Within PBEsol, cubic strontium molybdenum trioxide (space group Pm3̄m, cubic) is found to have a Poisson's ratio (Hill average) of 0.317, a longitudinal speed of sound in a polycrystal of 7.107 km/s, a transverse speed of sound in a polycrystal of 3.676 km/s and an elastic Debye temperature of 529.9 K. Measurements on SrMoO3 (Pm-3m) find a Debye temperature of 510 K (polycrystal, 89% dense, from elastic constants, ultrasonic pulse-echo sound speeds).
Within PBE+D3(BJ), hexagonal niobium disulphide (NbS₂) (space group P6₃/mmc, hexagonal) is found to have a density of states within about 0.2 eV of the Fermi level of 0.854 states/eV per atom.
Cs2TiBr3I3 (space group R3m) was studied in PBEsol, where its volume equals 37.4 Å³ per atom.
Within PBEsol, monoclinic Nb₂TiRe (space group P2/m, monoclinic) is found to have a volume of 16.2 Å³ per atom.
rhombohedral Cu₂Sc₃GaO₈ (space group R3̄m, rhombohedral) (+3% equibiaxial strain in (112̄0)) was studied in PBE, where its largest spin moment on one atom equals 0.589 μB, its energy relative to the unstrained cell equals 12.05 meV/atom and its mean in-plane stress, positive in tension equals 5.415 GPa.
orthorhombic Ti₂SiGe (space group Pmmm, orthorhombic) (+2% equibiaxial strain in (001)) was studied in PBE, where its longest distance from Ti to its first shell of neighbours equals 2.900 Å and its strain normal to the (001) plane equals -2.728 %.
orthorhombic Sc₂AlN₃ (space group Immm, orthorhombic) was studied in PET-OMat-S (machine-learned potential), where its formation energy equals -1.64 eV per atom.
Within LDA, Rb2Te (space group Fm-3m) (on the lattice of K2Te) is found to have a shear modulus (Hill average) of 4.13 GPa, a Young's modulus (Hill average) of 11.76 GPa, an elastic constant C11 of 32.01 GPa, an elastic constant C12 of 22.59 GPa and an elastic constant C44 of 3.78 GPa.
Within PBEsol, Hf (space group Fm-3m) is found to have a volume of 21.5 Å³ per atom. In the lab, Hf (P63/mmc) shows a volume of 22.35 Å³/atom (diffraction).
Within PBEsol, TeMoO6 (space group P4/mbm) (at 5 GPa) is found to have a calculated band gap of 0.43 eV.
tetragonal HfZr₃Au₆In₆ (space group I4̄2m, tetragonal) (-2.4% equibiaxial strain in (001)) was studied in PET-OMat-S (machine-learned potential), where its volume equals 20.2 Å³ per atom.
Within WC, tetragonal Na₂CaH₂Cl₂ (space group P4/mmm, tetragonal) is found to have an electron effective mass of 0.61 electron masses.
Within revPBE, hexagonal TaMoCo₆ (space group P6̄m2, hexagonal) (biaxially strained by -2.25% in the (0001) plane, cell otherwise fixed) is found to have a density of states within about 0.2 eV of the Fermi level of 0.940 states/eV per atom.
Within PBE, alpha-titanium (space group P6₃/mmc, hexagonal) (biaxially strained by -2.4% in the (101̄0) plane, cell otherwise fixed) is found to have a calculated band gap of 0.00 eV. Experiment gives unstrained Ti (P63/mmc) a band gap of 0 eV (a metal, no gap).
Within PET-OMAD-S (machine-learned potential), an ultrathin sheet of GeSb₂SeTe₃ (+1% in-plane biaxial strain) is found to have a lowest optical phonon at the zone centre (negative if imaginary) of 37.68 cm⁻¹.
Within PBEsol, tetragonal CoNi₂Si₆ (space group I4/mmm, tetragonal) (pressurized to 6 GPa) is found to have a change in volume of -3.128 %.